Simulation summary

[r2SCAN+rVV10] α-SnS (Pnma): volume = 24.5 Å³ per atom; vs measured: volume = 24.19 Å³/atom (diffraction)
[r2SCAN+rVV10] C10H10N4 (P2_12_12, No. 18): computed least direct gap = 2.92 eV
[r²SCAN] FeRuIr4 (Cmc21): states at the Fermi level per eV per atom of its element (Fe 3d) = 0.55, states at the Fermi level per eV per atom of its element (Ru 4d) = 0.91, states at the Fermi level per eV per atom of its element (Ir 5d) = 0.83
[r2SCAN+U] Ba2Cu5F14 (C2/c, No. 15): electrons per atom (filled shells, Ba 5p) = 6.0, band centre from the valence band top (filled shells, Ba 5p) = -9.63 eV, electrons per atom (filled shells, Cu 3d) = 9.1, band centre from the valence band top (filled shells, Cu 3d) = -2.83 eV, electrons per atom (filled shells, F 2p) = 5.7, band centre from the valence band top (filled shells, F 2p) = -2.88 eV